With r2SCAN, we obtain for Cu2Al2TeSe3 (C2) a pressure derivative of the band gap of 52.7 meV/GPa, a computed hydrostatic deformation potential of the gap (dE_g/dlnV) of -3.52 eV, a computed a_V (lowest direct gap) of -3.52 eV and a K of 66.9 GPa.
Calculations on Bi2CaBa2 (Cmc21) with r²SCAN+rVV10 yield a pressure derivative of the band gap of -102 meV/GPa, a computed hydrostatic deformation potential of the gap (dE_g/dlnV) of 2.47 eV, a computed a_V (lowest direct gap) of 1.08 eV and a K of 24.3 GPa.
Calculations on TlIn5Se7 (P21/m) with r²SCAN+rVV10 yield a pressure derivative of the band gap of -89.9 meV/GPa, a computed hydrostatic deformation potential of the gap (dE_g/dlnV) of 3.77 eV, a computed a_V (lowest direct gap) of 3.77 eV and a K of 42.0 GPa.
When PbSe (Fm-3m) is measured, the pressure slope of the gap is -91 meV/GPa (295 K, direct gap, optical absorption edge). When PbSe (rock salt, Fm-3m) is measured, the bulk modulus is 47.9 GPa (298 K, high-pressure neutron powder diffraction). Calculations on PbSe (Cmcm) with r²SCAN+rVV10 yield a pressure derivative of the band gap of -42.5 meV/GPa, a computed hydrostatic deformation potential of the gap (dE_g/dlnV) of 1.52 eV, a computed a_V (lowest direct gap) of 1.47 eV and a K of 35.8 GPa.
With r2SCAN, we obtain for BaB2S3O13 (Pnma) a pressure derivative of the band gap of 58.7 meV/GPa, a computed hydrostatic deformation potential of the gap (dE_g/dlnV) of -1.99 eV, a computed a_V (lowest direct gap) of -2.94 eV and a K of 33.8 GPa.
With r2SCAN, we obtain for Ca2Fr3H7 (I4/mmm) a pressure derivative of the band gap of -46.9 meV/GPa, a computed hydrostatic deformation potential of the gap (dE_g/dlnV) of 0.87 eV, a computed a_V (lowest direct gap) of 0.87 eV and a K of 18.5 GPa.
With r2SCAN, we obtain for Ti4Rb2O9 (C2/m) a pressure derivative of the band gap of 9.8 meV/GPa, a computed hydrostatic deformation potential of the gap (dE_g/dlnV) of -0.64 eV, a computed a_V (lowest direct gap) of -0.97 eV and a K of 65.8 GPa.
Calculations on PaS3 (P21/m) with r²SCAN+rVV10 yield a pressure derivative of the band gap of -24.3 meV/GPa, a computed hydrostatic deformation potential of the gap (dE_g/dlnV) of 0.74 eV, a computed a_V (lowest direct gap) of 0.85 eV and a K of 30.5 GPa.
With r²SCAN+rVV10, we obtain for YBaTe2F (P4/mmm) a pressure derivative of the band gap of -30.7 meV/GPa, a computed hydrostatic deformation potential of the gap (dE_g/dlnV) of 1.56 eV, a computed a_V (lowest direct gap) of 1.56 eV and a K of 50.8 GPa.
Calculations on ScVTe2O8 (P21/c) with r²SCAN+rVV10 yield a pressure derivative of the band gap of -73.5 meV/GPa, a computed hydrostatic deformation potential of the gap (dE_g/dlnV) of 3.45 eV, a computed a_V (lowest direct gap) of 3.56 eV and a K of 46.9 GPa.
With r²SCAN+U+rVV10, we obtain for Tl2MoBr6 (I4/m) a pressure derivative of the band gap of -121 meV/GPa, a computed hydrostatic deformation potential of the gap (dE_g/dlnV) of 2.66 eV, a computed a_V (lowest direct gap) of 1.86 eV, a slope of ln(magnetic moment) vs. ln(volume) of 0.05 and a K of 22.0 GPa.
Calculations on RuRh2Ba3O9 (R3m) with r2SCAN yield a pressure derivative of the band gap of -15.0 meV/GPa, a computed hydrostatic deformation potential of the gap (dE_g/dlnV) of 1.61 eV, a computed a_V (lowest direct gap) of 2.75 eV, a slope of ln(magnetic moment) vs. ln(volume) of 2.31 and a K of 107 GPa.
With r²SCAN+rVV10, we obtain for Ba3LaInS6 (R-3c) a pressure derivative of the band gap of 56.0 meV/GPa, a computed hydrostatic deformation potential of the gap (dE_g/dlnV) of -2.95 eV, a computed a_V (lowest direct gap) of -2.85 eV and a K of 52.7 GPa.
Calculations on AlGaZnO4 (Imma) with r2SCAN yield a pressure derivative of the band gap of 36.6 meV/GPa, a computed hydrostatic deformation potential of the gap (dE_g/dlnV) of -7.49 eV, a computed a_V (lowest direct gap) of -7.26 eV and a K of 205 GPa.
Calculations on Na6P4O10·4H2O (P-1) with r2SCAN yield a pressure derivative of the band gap of 32.0 meV/GPa, a computed hydrostatic deformation potential of the gap (dE_g/dlnV) of -1.32 eV, a computed a_V (lowest direct gap) of -1.38 eV and a K of 41.2 GPa.
With r2SCAN, we obtain for TaScBa2S6 (R-3m) a pressure derivative of the band gap of -47.6 meV/GPa, a computed hydrostatic deformation potential of the gap (dE_g/dlnV) of 2.78 eV, a computed a_V (lowest direct gap) of 2.78 eV and a K of 58.4 GPa.
With r2SCAN, we obtain for elpasolite LuNaCs2F6 a pressure derivative of the band gap of 122 meV/GPa, a computed hydrostatic deformation potential of the gap (dE_g/dlnV) of -4.80 eV, a computed a_V (lowest direct gap) of -4.80 eV and a K of 39.2 GPa.
Calculations on RhBiSr3O6 (R-3c) with r2SCAN yield a pressure derivative of the band gap of 11.6 meV/GPa, a computed hydrostatic deformation potential of the gap (dE_g/dlnV) of -1.30 eV, a computed a_V (lowest direct gap) of -1.48 eV and a K of 112 GPa.
With r2SCAN, we obtain for GaInMgS4 (Imma) a pressure derivative of the band gap of 68.2 meV/GPa, a computed hydrostatic deformation potential of the gap (dE_g/dlnV) of -5.48 eV, a computed a_V (lowest direct gap) of -5.47 eV and a K of 80.4 GPa.
Calculations on BaSm2S4 (Pnma) with r²SCAN+rVV10 (remark: 4f levels left out) yield a pressure derivative of the band gap of -58.9 meV/GPa, a computed hydrostatic deformation potential of the gap (dE_g/dlnV) of 3.03 eV, a computed a_V (lowest direct gap) of 3.03 eV and a K of 51.5 GPa.
With r2SCAN, we obtain for Sr2Se3O8 (P-1) a pressure derivative of the band gap of -49.4 meV/GPa, a computed hydrostatic deformation potential of the gap (dE_g/dlnV) of 1.39 eV, a computed a_V (lowest direct gap) of 1.97 eV and a K of 28.2 GPa.
Calculations on BaSm2CoO5 (Immm) with r²SCAN+U (remark: 4f levels left out; 4f moments left out) yield a pressure derivative of the band gap of -31.6 meV/GPa, a computed hydrostatic deformation potential of the gap (dE_g/dlnV) of 4.28 eV, a computed a_V (lowest direct gap) of 4.28 eV, a slope of ln(magnetic moment) vs. ln(volume) of 0.05 and a K of 136 GPa.
With r2SCAN, we obtain for Sr6CdSnB6O18 (R-3) a pressure derivative of the band gap of 69.3 meV/GPa, a computed hydrostatic deformation potential of the gap (dE_g/dlnV) of -5.71 eV, a computed a_V (lowest direct gap) of -6.56 eV and a K of 82.5 GPa.
With r2SCAN, we obtain for K4P2O7 (P63/mmc) a pressure derivative of the band gap of 48.6 meV/GPa, a computed hydrostatic deformation potential of the gap (dE_g/dlnV) of -2.05 eV, a computed a_V (lowest direct gap) of -2.05 eV and a K of 42.1 GPa.